Computed values

According to PBEsol, Cd on the Ag site (Cd_Ag) in rhombohedral AgNO3 (space group R-3c) (1 of 6 replaced) has a computed largest energy gap near the Fermi level of 1.502 eV and a computed E_LUMO − E_HOMO of 0.000 eV.
According to TASK, a neutral vacant Zr site (Va_Zr) in monoclinic Mg2O4Zr (space group C2/m) (periodic cell with 42 atoms) has a computed largest energy gap near the Fermi level of 4.155 eV and a computed E_LUMO − E_HOMO of 0.116 eV.
At the HISS level, Cl on the Br site (Cl_Br) (site 2 of 2) in rhombohedral Br6K2RbSb (space group R3) (1 of 18 replaced) shows a computed largest energy gap near the Fermi level of 4.205 eV and a computed E_LUMO − E_HOMO of 4.205 eV.
According to HSE06, Al on the Pb site (Al_Pb) (site 4 of 4) in triclinic Pb7STe6 (space group P-1) (1 of 14 replaced) has a computed largest energy gap near the Fermi level of 0.873 eV and a computed E_LUMO − E_HOMO of 0.000 eV.
At the evGW0@r2SCAN level, B on the Si site (B_Si) (site 1 of 2) in two-layer pseudowollastonite (CaO3Si) (1 of 6 replaced) (remark: doubtful) shows a computed largest energy gap near the Fermi level of 4.298 eV.
According to HISS, La4Ti3O12 (space group R-3) has a computed largest energy gap near the Fermi level of 5.420 eV and a computed E_LUMO − E_HOMO of 5.420 eV. Measurements on it find an optical gap of 3.9 eV (at an unstated temperature, from a diffuse-reflectance Tauc plot, on a powder).
According to r2SCANh, rhombohedral AgO21Ti7Zn6 (space group R3) (far configuration) has a computed largest energy gap near the Fermi level of 2.233 eV, a computed E_LUMO − E_HOMO of 1.104 eV, a net spin magnetic moment per cell of 2 Bohr magnetons and a max. atomic spin moment ms of 0.762 Bohr magnetons.
According to PBEsol, O substituting for F in a sheet of CuF3 (1 in 24) has a computed largest energy gap near the Fermi level of 0.465 eV and a computed E_LUMO − E_HOMO of 0.465 eV.
At the SOGGA11-X level, Si on the As site (Si_As) (site 1 of 2) in monoclinic As3Cd2Ge2P (space group C2) (1 of 12 replaced) (remark: doubtful) shows a computed largest energy gap near the Fermi level of 1.597 eV and a computed E_LUMO − E_HOMO of 1.597 eV.
At the DD-PBE0 level, neutral antisite I on the Te sublattice (I_Te) in monoclinic Br4I2K2Te (space group C2/m) (periodic cell with 36 atoms) shows a computed largest energy gap near the Fermi level of 1.695 eV, a computed E_LUMO − E_HOMO of 1.695 eV, a net spin magnetic moment per cell of 1 Bohr magnetons and a max. atomic spin moment ms of 0.329 Bohr magnetons.
According to TPSSh, Zr on the Hf site (Zr_Hf) (site 2 of 2) in monoclinic Hf3N4 (space group C2/m) (1 of 12 replaced) has a computed largest energy gap near the Fermi level of 1.633 eV and a computed E_LUMO − E_HOMO of 1.633 eV. When undoped Hf3N4 (I-43d) is measured, the band gap is 2.05 eV (soft X-ray absorption and emission spectroscopy).
According to HSE06, S on the Se site (S_Se) (site 4 of 4) in rhombohedral Cd3Se4Te4Zn5 (space group R3m) (1 of 12 replaced) has a computed largest energy gap near the Fermi level of 0.918 eV and a computed E_LUMO − E_HOMO of 0.918 eV.
According to DD-r2SCANH, Pt substituting for S (site 1 of 2) in S (space group P32) (1 in 27) has a computed largest energy gap near the Fermi level of 2.816 eV and a computed E_LUMO − E_HOMO of 2.816 eV. Experimentally, undoped S (native sulfur, Fddd) has a band gap of 2.6 eV (approximate).
According to HSE06+D3(BJ), a neutral Cl-on-Ge antisite in Y2GeCl2 (space group R-3m) (35-atom cell) has a computed largest energy gap near the Fermi level of 0.752 eV and a computed E_LUMO − E_HOMO of 0.000 eV.
At the HISS+SOC level, a neutral Te vacancy (next to 4 Hg) in CdHg3S2Te2 (space group Amm2) (32-atom cell) shows a computed largest energy gap near the Fermi level of 1.280 eV and a computed E_LUMO − E_HOMO of 1.280 eV.
According to optB86b-vdW, monoclinic Al3As2P (space group Pm) has a computed largest energy gap near the Fermi level of 1.414 eV and a computed E_LUMO − E_HOMO of 1.414 eV.
At the HSEsol level, a neutral In vacancy (next to 4 P) in In3Ga3P4As2 (space group Pmm2) (24-atom cell) (remark: doubtful: the moment doesn't fit the electron count, so bands are partly filled on this k-mesh) shows a computed largest energy gap near the Fermi level of 0.756 eV, a computed E_LUMO − E_HOMO of 0.000 eV, a net spin magnetic moment per cell of 0.500 Bohr magnetons and a max. atomic spin moment ms of 0.082 Bohr magnetons.
At the DD-r2SCANH level, Li substituting for Zn (site 4 of 6) in Zn6S3Se2Te (space group P3m1) (1 in 18) shows a computed largest energy gap near the Fermi level of 1.716 eV and a computed E_LUMO − E_HOMO of 0.000 eV.
At the DSH level, Zr substituting for Sn in Sr2SnO4 (space group P42/ncm) (1 in 4) shows a computed largest energy gap near the Fermi level of 6.388 eV and a computed E_LUMO − E_HOMO of 6.388 eV. As measured, undoped Sr2SnO4 (Cmce) has an optical gap of 4.6 eV (roughly, at an unstated temperature, by optical absorption).
At the HSE06 level, a neutral Cu interstitial (Cu_i) in orthorhombic CaCl3K (space group Cmcm) (periodic cell with 30 atoms) shows a computed largest energy gap near the Fermi level of 5.294 eV and a computed E_LUMO − E_HOMO of 0.000 eV.
At the HSE06+D3(BJ) level, gamma-GaSe (space group R3m) shows a computed largest energy gap near the Fermi level of 1.855 eV and a computed E_LUMO − E_HOMO of 1.855 eV. In experiments on it, the band gap is 2.0 eV.
At the HSE06 level, rhombohedral Al11N12Na (space group R3) (far configuration) shows a computed largest energy gap near the Fermi level of 2.625 eV, a computed E_LUMO − E_HOMO of 1.123 eV and a max. atomic spin moment ms of 0.529 Bohr magnetons.
At the DD-r2SCANH level, Sr on the Ba site (Sr_Ba) in hexagonal BBaF2GaO3 (space group P63/m) (1 of 6 replaced) shows a computed largest energy gap near the Fermi level of 9.387 eV and a computed E_LUMO − E_HOMO of 9.387 eV.
According to HSE06, Na substituting for Li in a sheet of Li2PdI6 (1 in 8) has a computed largest energy gap near the Fermi level of 1.483 eV and a computed E_LUMO − E_HOMO of 1.483 eV.
At the optB88-vdW level, N on the O site (N_O) in rock-salt OZn (space group Fm-3m) (6.25% N doping) shows a computed largest energy gap near the Fermi level of 0.932 eV and a computed E_LUMO − E_HOMO of 0.000 eV. In experiments on undoped OZn (P63mc), the band gap is 3.37 eV (300 K).
According to HSE06+D3, Ge on the O site (Ge_O) in orthorhombic AgCNO (space group Cmcm) (1 of 8 replaced) (remark: doubtful: the cell isn't fully relaxed) has a computed largest energy gap near the Fermi level of 1.677 eV and a computed E_LUMO − E_HOMO of 1.677 eV. Experiment gives undoped AgCNO (Cmcm) an optical gap of 4.0 eV (optical).
At the LDA level, a neutral vacant S site (Va_S) (site 2 of 4) in rhombohedral ordered In0.25Ga0.75S (space group R3m) (periodic cell with 32 atoms) shows a computed largest energy gap near the Fermi level of 0.742 eV and a computed E_LUMO − E_HOMO of 0.742 eV.
According to r2SCAN-L, Sb substituting for Si in orthorhombic ZnSiN2 (space group Pna21) (1 in 8) has a computed largest energy gap near the Fermi level of 1.945 eV and a computed E_LUMO − E_HOMO of 0.143 eV.
According to r2SCAN+D3(BJ)-ATM, monoclinic Ga2In3N8Sc3 (space group C2/m) has a computed largest energy gap near the Fermi level of 1.884 eV and a computed E_LUMO − E_HOMO of 1.884 eV.
At the AM05 level, triclinic Cd2Hg2PbSe5 (space group P1) shows a computed largest energy gap near the Fermi level of 0.819 eV and a computed E_LUMO − E_HOMO of 0.819 eV.
At the GW (G0W0@r2SCAN) level, cubic H6KRuY (space group F-43m) shows a computed largest energy gap near the Fermi level of 3.631 eV and a computed E_LUMO − E_HOMO of 3.631 eV.
At the HSE06 level, tetragonal MgTe3Zn2 (space group I-4m2) shows a computed largest energy gap near the Fermi level of 2.428 eV and a computed E_LUMO − E_HOMO of 2.428 eV.